First-principles data

At the GGA-PBE level, tetragonal Al2 Ti1 (001) [#141] (thickness t = 12.0 Å) shows a work function Φ of 4.25 eV.
At the vdW-DF-C09 level, the (110) surface of MoGeSi [I4mm] (9.2 Å film) shows a work function Φ of 4.23 eV.
According to GGA-PBEsol, MnP-type NiSi (001) [#62] (thickness t = 14.0 Å) has a work function Φ of 4.53 eV. In the lab, NiSi (Pnma) shows a work function of 4.82 eV.
According to GGA-PBE, bcc Fe (110) [#229] (thickness t = 10.0 Å) has a work function Φ of 4.80 eV. Measurements on the (110) surface of Fe (Im-3m) find a work function of 5.12 eV ((110) face).
According to GGA-PBE, orthorhombic ordered NiGe0.5Si0.5 (010) [#26] (thickness t = 17.2 Å) has a work function Φ of 4.36 eV.
At the GGA-PBE level, Sn substituting for In in a sheet of InSe (1 in 24) shows a work function Φ of 4.25 eV.
According to GGA-PBEsol, a (100) film of ordered Ti0.5Zr0.5 (thickness ≈ 8 Å, indexed as {11-20} in the underlying hexagonal cell, Nb substituted for the outermost Ti) has a work function Φ of 3.53 eV.
At the r²SCAN level, the (110) surface of Ti2VN3 [I4/mmm] (8.3 Å film) shows a work function Φ of 2.98 eV.
At the PBE+D3(BJ) level, a sheet of monoclinic As3 Br3 Sb4 [#12] (layer number N = 1) shows a work function Φ of 4.93 eV.
At the GGA-PBE level, monoclinic Mo1 Ni4 Ti1 (110) [#12] (thickness t = 5.0 Å) shows a work function Φ of 3.81 eV.
According to r²SCAN, a (001) film of Ni2 Pt1 (t_film ≈ 12 Å, surface ∥ parent {110}_cubic, outermost Ni → Pd) has a work function Φ of 4.83 eV.
According to vdW-DF-cx, the (110) surface of Al [Fm-3m] (5.7 Å film) has a work function Φ of 3.96 eV. Experiment gives it a work function of 4.3 eV (fcc, (110) face, ultraviolet photoemission).